Calculated properties

compound & symmetry & system & method & remark & ΔH$_f$ [eV atom⁻¹] & experimental value \\
\hline
BiCdZnNaKSb & P3m1 & - & r²SCAN & - & -0.38 & - \\
6H-SiC & P6$_3$mc & P63mc starting geometry & HSE & doubtful: it includes the strain energy of another functional's geometry & -0.31 & formation enthalpy -65.2 kJ/mol, or -0.338 eV/atom (6H, 298 K) \\
NdPd2Sn2 & I4/mmm & - & mBEEF & - & -0.83 & - \\
Zr3Si3N8 & R3 & - & r²SCAN & - & -1.27 & - \\
GaFe$_3$Ge$_2$ & P6/mmm & - & GGA-PBEsol & - & -0.24 & - \\
Cd$_2$Pb$_3$S$_2$Te$_3$ & Cm & - & GGA-PBEsol & - & -0.37 & - \\
PbZn3S3Te & R3m & - & GGA-PBEsol & - & -0.54 & - \\
ZnHg$_2$MgTe$_4$ & I-4 & - & GGA-PBEsol & - & -0.37 & - \\
monoclinic TaLaO$_4$ & - & - & MS-PBEl & doubtful: it includes the strain energy of another functional's geometry & -3.18 & - \\
Sn$_2$GaAlSr$_2$H$_2$ & P3m1 & - & MACE-MPA-0 (machine-learned potential) & - & -0.48 & - \\
ordered NbW$_{0.8}$Mo$_{0.2}$ & P4/mmm & - & SevenNet-l3i5 (machine-learned potential) & - & -0.11 & - \\
V$_2$ScB$_6$ & P6$_3$/mmc & - & r²SCAN & - & -0.83 & - \\
Pt$_2$Au$_7$ & P-31m & - & HSE & - & 0.01 & - \\
WScLaO$_6$ & P312 & - & HSE & - & -3.11 & - \\
Sn$_2$GeZnSe$_4$ & Pm & - & r²SCAN & doubtful: it includes the strain energy of another functional's geometry & -0.42 & - \\
TlKBr$_2$ & R-3m & - & r²SCAN & - & -1.57 & - \\
Nb6Au7 & R-3m & - & vdW-DF2 & doubtful: it includes the strain energy of another functional's geometry & 0.31 & - \\
GaIn$_4$Sb$_4$As & I-4m2 & - & WC & - & -0.09 & - \\
Au$_5$Fe$_3$ & Cmmm & - & GGA-PBEsol & - & 0.17 & - \\
SrBaAs$_2$O$_6$ & Cm & - & MACE-MPA-0 (machine-learned potential) & - & -2.09 & - \\
URbO$_3$ & Pm-3m & - & TM & - & -2.99 & formation enthalpy -1521 kJ/mol (298.15 K, solution calorimetry) \\
AgCdSeF & P4/nmm & - & LDA & doubtful: it includes the strain energy of another functional's geometry & -0.89 & - \\
GaZnMn$_4$N$_2$ & P-6m2 & - & OFR2 & doubtful: it includes the strain energy of another functional's geometry & -0.34 & - \\
Nb3Ru2Mo3 & Immm & - & MACE-MPA-0 (machine-learned potential) & - & -0.06 & - \\
Cu$_7$YO$_{12}$ & Im-3 & - & GGA-PBEsol & - & -0.94 & - \\
Zn$_3$S$_2$Se & P-4m2 & - & GGA-PBEsol & - & -0.77 & - \\
Sn$_2$Na$_4$Ba$_2$SeS$_5$Te$_2$ & Cm & - & r²SCAN & doubtful: it includes the strain energy of another functional's geometry & -1.31 & - \\
ZrHf$_2$GeO$_8$ & Pm & - & GGA-PBEsol & - & -2.98 & - \\
MgSc3O & Cmcm & - & r²SCAN & - & -1.30 & - \\
PtTaSe$_4$ & P-3m1 & - & RPA@r2SCAN & - & -0.62 & - \\
Hg$_2$Pb$_4$Se$_5$Te & P-3m1 & - & PET-OMat-S (machine-learned potential) & - & -0.38 & - \\
Cu$_4$CdCaO$_6$ & Pmm2 & - & LDA & doubtful: it includes the strain energy of another functional's geometry & -1.30 & - \\